TiSe (P63/mmc, no. 194)
functional: LDA+SOC
computed bandgap: 0.00 eV

Ni5AgSe (P4/mmm, no. 123), on the lattice of Pd5AgSe
functional: PBEsol+DMFT
computed bandgap: 0.00 eV

In2GaAl2N5 (I-4m2, no. 119)
functional: r2SCAN
computed bandgap: 1.37 eV

Sr2CoO3H (Immm)
functional: HSE06
computed bandgap: 0.00 eV

HgZnSeTe (Pmn21, no. 31), -0.5% uniaxial strain along [100]
functional: HSE06
computed bandgap: 0.48 eV

Ta3NbO10 (P1), +1.5% uniaxial strain along [100]
functional: HSE06
computed bandgap: 4.48 eV

Ga7As5Sb2 (R3m, no. 160)
functional: EV93
computed bandgap: 0.00 eV

NbMoWReSe8 (Pmm2, no. 25), -0.75% biaxial strain in the (010) plane
functional: HSE06+D3(BJ)
computed bandgap: 0.00 eV

YLuCl2Br4 (C2, no. 5), +1.5% biaxial strain in the (001) plane, other dimensions held
functional: r2SCANh
computed bandgap: 5.45 eV

BaZn2As2 (P-3m1, no. 164), +1% biaxial strain in the (0001) plane
functional: HSE06
computed bandgap: 0.53 eV
experiment: unstrained BaZn2As2 (tetragonal ThCr2Si2-type (beta), I4/mmm): band gap 0.23 eV (ceramic, four-probe dc conductivity)

Ga2Te5 (I4/m, no. 87), +2% uniaxial strain along [100]
functional: DSH
computed bandgap: 1.74 eV
experiment: Ga2Te5 (I4/m): smallest direct gap 1.36 eV (film, optical absorption corrected for scattering)

SrAg2Pb2 (P4/nmm, no. 129), on the lattice of SrAg2Sn2
functional: HSEsol
computed bandgap: 0.00 eV